DFT results

Al2 Cu2 Ni1 (No. 8), (010) slab, 7.1 Å slab by optB86b-vdW → computed Eg 0.00 eV
ordered InAs₀.₅Sb₀.₅ (No. 129), (100) slab, 8.5 Å slab by HSE06 → computed Eg 0.00 eV [observed: InAs0.5Sb0.5 (alloy, zinc blende, F-43m): band gap 0.11 eV (film, 5 K, magneto-infrared transmission)]
Nb1 Rh1 (No. 11) by HSE06 → computed Eg 0.00 eV [observed: Nb1 Rh1 (phase not stated): band gap 0 eV (a metal, no gap)]
FePd5 (Cmmm) by PBEsol → computed Eg 0.00 eV